Computed values

* ilmenite-type nickel titanate: HSE06 atomic volume 10.1 Å³ per atom; vs measured: volume = 10.08 Å³/atom (diffraction)
* orthorhombic In4BiAs2Sb (#21), C222 configuration: MACE-MPA-0 (machine-learned potential) atomic volume 33.9 Å³ per atom
* GeO2 (P21): LDA atomic volume 14.8 Å³ per atom; vs measured: GeO2 (P42/mnm): volume = 9.23 Å³/atom (diffraction)
* orthorhombic Ba3Ti2O7 (#44), -3% (010) biaxial strain: SG4 atomic volume 13.5 Å³ per atom